Computed values

r2SCAN+D3(BJ) run on Sb3GaSe4Te2, atomically thin sheet (remark: doubtful) finished: E_vac − E_VBM = 4.9 eV
SevenNet-l3i5 (machine-learned potential) run on SnPbS2 (P4/mmm), (110) face, 5.9 Å film finished: surface energy per unit area = 0.1 J/m^2
DFT (PBE) run on BaMgGe, (100) film, about 12 Å thick, with Ag for the outermost Mg finished: workfunction = 2.8 eV
DFT (PBEsol) run on TlBiSe2 (R-3m), under +2% of biaxial strain in the (0001) plane (on the ordered crystal's own axes) finished: a-axis length = 4.322 angstrom, c = 21.81 angstrom; vs experiment: unstrained TlBiSe2 (rhombohedral, R-3m): a = 4.24, c = 22.33 Å
PBE0@PBE run on 4H-SiC, (10-10) face, 10.7 Å film, hydrogen-capped finished: calculated band gap = 4.2 eV; vs experiment: bulk SiC (4H, P63mc): band gap = 3.2 eV (indirect)
r2SCAN meta-GGA run on GaAs, (110) face, 10.1 Å film (remark: doubtful: it includes the strain energy of another functional's geometry) finished: surface energy per unit area = 0.7 J/m^2; vs experiment: surface energy = 0.76 J/m² ((110) face, fracture surface energy)
DFT-LDA run on rhombohedral MoS2, atomically thin sheet, 2 layers (remark: doubtful) finished: E_vac − E_VBM = 5.6 eV; vs experiment: MoS2 (2H monolayer, P63/mmc): ionisation energy = 6.02 eV (monolayer, UPS)
DFT (PBE) run on RuRh (R-3m), (11-20) face, 5.3 Å film finished: workfunction = 4.6 eV
r2SCAN meta-GGA run on Ru3RhAl4 (Im-3m), platinum dopant on a rhodium site (PtRh), 1 in 4 finished: substitution energy E_sub = -0.4 eV
PET-OMat-S+D3(BJ) (machine-learned potential) run on ZrSnS2Se2 (P2/m) finished: atomic volume = 24 Å³/atom
PBE+D3(BJ) run on BiAsN2F2 (C2/c), sheet, 1 layer finished: E_vac − E_VBM = 6.1 eV
PBE+D3(BJ) run on TaSnTe4 (P2/m), sheet, 2 layers finished: mean NN distance = 2.813 angstrom, geometric thickness (center to center of the outermost atoms) = 9.902 angstrom, mean spacing of neighbouring layers = 6.386 angstrom
DFT (PBEsol) run on alpha-CaAlF5, germanium dopant on an aluminum site (GeAl), 1 in 4 finished: M_tot per cell = 1 μB, maximum spin magnetic moment on a single atom = 0.387 μB
r2SCAN+SOC run on Au (Fm-3m), (110) surface, 13.0 Å film finished: workfunction = 5.0 eV; vs experiment: work function = 5.37 eV (fcc, (110) face)
DFT (PBEsol) run on Li8PbO6 (R-3), neutral lithium self-interstitial (Li_i), 30-atom cell finished: maximum displacement of a host atom from its unrelaxed position = 0.309 angstrom
PBE+D3(BJ) run on In2TeSe (R3m), atomically thin sheet, 3 layers finished: mean NN distance = 2.747 angstrom, geometric thickness (center to center of the outermost atoms) = 22.47 angstrom, mean spacing of neighbouring layers = 8.499 angstrom